First-principles data

PW91 run on Cl₃CuLi₂ in P-3m1 finished: CBM effective mass = 0.43 m_e
PBEsol run on B2 RuZr in Pm-3m (remark: doubtful) finished: average Fermi velocity = 6.331 10⁵ m/s
LDA run on Ga₄N₃P in P-43m finished: ΔE_f = -0.46 eV per atom
SevenNet-l3i5 (machine-learned potential) run on Si₅Sn₇ in P3m1, ε = +2.4% along [11-20], all other strain components zero finished: strain energy = 3.652 meV atom⁻¹, stress along the uniaxial loading direction (positive for tension) = 1.671 GPa
r2SCAN run on MgMn₆Sn₆ in P6/mmm, treated as non-magnetic (remark: doubtful: it includes the strain energy of another functional's geometry) finished: energy referenced to the solution from a ferromagnetic initial guess = 1017 meV per Mn atom
WC run on Al₂Cu₅Ni in R-3m, -1% equibiaxial strain in (11-20) finished: density of states N(E) averaged over approximately E_F ± 0.2 eV = 0.309 states/eV per atom, strain energy = 2.513 meV atom⁻¹, mean biaxial stress (tension positive) = -3.534 GPa
PBE run on Sn3GeSSe2Te, sheet, on the lattice of Pb3GeSSe2Te (remark: doubtful) finished: ionization potential = 4.64 eV
PBEsol run on cadmium germanium diphosphide in R3m, +3% biaxial strain in (0001), no Poisson relaxation finished: density of states N(E) averaged over approximately E_F ± 0.2 eV = 0.251 states/eV per atom, strain energy = 17.57 meV atom⁻¹, mean biaxial stress (tension positive) = 3.988 GPa
r²SCAN+D3(BJ) run on Ga₃InS₄ in P3m1 finished: hole effective mass (harmonic mean over directions) = 0.410 m_e
PBEsol run on Mn₂SeTe in P-6m2, -2.4% [0001] uniaxial strain finished: a = 3.834 Å, lattice parameter c = 6.067 Å, volumetric mass density = 6.802 g cm⁻³, average nearest-neighbor distance = 2.652 Å, minimum first-shell distance around Mn = 2.619 Å, longest Mn–X distance (X = first-shell neighbor) = 2.799 Å
PBEsol run on CrS in P63/mmc (remark: not the ground state) finished: density of states N(E) averaged over approximately E_F ± 0.2 eV = 0.782 states/eV per atom, average Fermi velocity = 3.138 10⁵ m/s, spin polarization around the Fermi energy = 2.53 %, highest spin magnetic moment among all atomic sites = 2.235 μ_B [expt.: CrS (monoclinic, C2/c): ordered moment = 3.4 μB (for Cr, neutron diffraction)]
HSE06 run on MoTe2, sheet, -2.4% biaxial strain in its plane finished: calculated lowest direct band-gap energy E_dir = 1.800 eV
PBE run on yttrium manganate in R-3c, in the unit cell of LaMnO₃ finished: highest spin magnetic moment among all atomic sites = 3.358 μ_B [expt.: unstrained YMnO3 (hexagonal, P63cm): ordered moment = 3.3 μB (for Mn, 10 K, neutron powder diffraction)]
PBEsol run on Al₈As₇Sb in Pm, +2% biaxial strain in (001), no Poisson relaxation (remark: doubtful) finished: orientationally averaged electronic relative permittivity ε_r,∞ = 10.19, mean long-wavelength refractive index = 3.193
r2SCAN run on Au₄CuIn₂Sn in Pmm2, under 16 GPa pressure finished: longest In–X distance (X = first-shell neighbor) = 3.714 Å, ΔV/V = -13.02 %
LDA (VWN) run on MoSeTe in P-6m2 (remark: doubtful) finished: CBM effective mass = 0.46 m_e
LDA run on FeMoP₂ in P-3m1 finished: calculated bandgap = 0.00 eV
rVV10 run on stannous selenide in Cmcm (remark: without LO-TO splitting) finished: highest Γ-point phonon frequency = 155 cm⁻¹
PET-OMat-S (machine-learned potential) run on fluorite-type PtSn2 in Fm-3m, -1.6% biaxial strain in the (001) plane finished: V/N = 23.1 Å^3/atom [expt.: unstrained PtSn2 (Fm-3m): volume = 22.25 Å³/atom (diffraction)]
PBE run on CrGa₆Ge₆La₄ in Im-3m finished: net spin moment = 0.10 μ_B/atom
PBEsol run on InN₅Sc₄ in R-3m, +0.75% equibiaxial strain in (0001) finished: V/N = 11.6 Å^3/atom
PBEsol run on AlO₆ScY₂ in P-6m2, under 9 GPa pressure finished: V/N = 11.9 Å^3/atom
PET-OMat-S (machine-learned potential) run on CuH₃Sr in Pm-3m finished: V/N = 10.7 Å^3/atom
rVV10 run on Al₄S₂SeTe in P3m1 finished: lowest Γ-point phonon frequency excluding acoustic modes (imaginary reported as negative) = 22.81 cm⁻¹